First-principles data

| Compound | Symmetry | Case | Functional | Remark | Result | experimental value |
|---|---|---|---|---|---|---|
| Mo2AuC | R-3m, rhombohedral | - | MACE-MPA-0 (machine-learned potential) | - | bulk modulus 144 GPa | - |
| TiMo3Si2 | Fmm2 | - | r2SCAN | - | mean distance from Mo to its 15 nearest neighbours 2.922 Å | - |
| BaO3 | Aea2 | at 7.5 GPa | r2SCAN+D3(BJ) | - | volume 14.8 Å³/atom | - |
| Pb4SnSe2Te3 | R3m, rhombohedral | (0001) plane strained biaxially by -1.5% | r2SCAN | without LO-TO splitting | top optical phonon 143 cm-1 | - |
| KRbPdO2 | C2/m, monoclinic | - | MACE-MPA-0 (machine-learned potential) | - | volume 18.2 Å³/atom | - |
| Sr2CrNbO6 | C2/m | - | PBEsol+DMFT | not the ground state | largest lasting moment of a d shell in the paramagnet 2.879 μB; largest instantaneous moment of a d shell 3.039 μB | - |
| TiAl3 (titanium trialuminide) | Pmmm, orthorhombic | keeping the NiAl3 lattice | PBEsol | - | phonon-limited resistivity at 300 K 21.5 μΩ cm | unstrained TiAl3 (phase not stated): resistivity 16.5 μΩ cm (fused sample) |
| Na2NiO2 | R-3m, rhombohedral | - | HSE06 | doubtful: it relaxed to a cell whose proportions differ from the given one's by over 8% | volume 14.9 Å³/atom | Na2NiO2 (Cmc21): volume 11.84 Å³/atom (diffraction) |